Calculated properties

B1WC predicts that Ag3As2FrRb2 in R-3m, #166 (cell parameters taken from FrRb2Ag3Sb2) has a theoretical smallest valence-to-conduction band gap at the same k-point of 2.200 eV.

HSE06 predicts that S2SnSr in Pm, #6 has a theoretical smallest valence-to-conduction band gap at the same k-point of 0.481 eV.

r2SCAN-L predicts that ordered CdS0.5Se0.5 in P-4m2, #115 has a theoretical smallest valence-to-conduction band gap at the same k-point of 1.012 eV.

LDA predicts that AlAsHNa in P63mc, #186 (at 3 GPa) has a theoretical smallest valence-to-conduction band gap at the same k-point of 2.434 eV.

HSE06 gives high-pressure δ-vanadium(V) oxide ([001], [010] shear strain component = +1.5%) a theoretical smallest valence-to-conduction band gap at the same k-point of 2.833 eV. In experiments on unstrained V2O5 (Pmmn), the smallest direct gap is 2.3 eV (powder, diffuse reflectance).

N12 predicts that barium metaniobate in Pbam, #55 has a theoretical smallest valence-to-conduction band gap at the same k-point of 3.264 eV. In the lab, BaNb2O6 (C2221) shows a band gap of 3.84 eV (powder, diffuse reflectance).

r²SCAN predicts that Cl2HgSb2Se2 in C2/m, #12 (+1.6% isotropic strain within the (001) plane) has a theoretical smallest valence-to-conduction band gap at the same k-point of 1.245 eV.

LDA gives CdF3In in Pm-3m, #221 (cell parameters taken from InZnF3) a theoretical smallest valence-to-conduction band gap at the same k-point of 2.961 eV.

LDA gives silver cyanide in R3m, #160 (remark: doubtful: it relaxed to a cell whose proportions differ from the given one's by over 8%) a theoretical smallest valence-to-conduction band gap at the same k-point of 2.714 eV.

r2SCAN0 gives Be4CsP3 in P4/mmm, #123 a theoretical smallest valence-to-conduction band gap at the same k-point of 2.380 eV.

LC-ωPBE predicts that Al2CuKSe4 in I-4, #82 has a theoretical smallest valence-to-conduction band gap at the same k-point of 7.400 eV, an elastic tensor component C11 of 82.12 GPa, an elastic tensor component C12 of 44.36 GPa, an elastic tensor component C13 of 41.23 GPa, an elastic tensor component C33 of 37.81 GPa and an elastic tensor component C44 of 14.77 GPa.

r²SCAN predicts that O8Si3Ti in Cmmm, #65 has a theoretical smallest valence-to-conduction band gap at the same k-point of 2.226 eV.

HISS predicts that ordered Mg0.2Hg0.8S0.8Se0.2 in R3m, #160 ((0001) plane strained biaxially by +1.6%, remaining dimensions unchanged) has a theoretical smallest valence-to-conduction band gap at the same k-point of 1.136 eV, an elastic strain energy of 5.730 meV atom⁻¹ and a mean in-plane stress σ∥ (positive = tensile) of 2.181 GPa.

r²SCAN predicts that ordered Sc0.2In0.6Ga0.2N in R3m, #160 (-2.25% isotropic strain within the (0001) plane) has a theoretical smallest valence-to-conduction band gap at the same k-point of 0.791 eV.

GW (G0W0 from r2SCAN) predicts that PNO in Cc has a theoretical smallest valence-to-conduction band gap at the same k-point of 8.449 eV.

HSE03 predicts that Cs2BaPtO4 in I-4m2 (remark: doubtful) has a theoretical smallest valence-to-conduction band gap at the same k-point of 0.445 eV.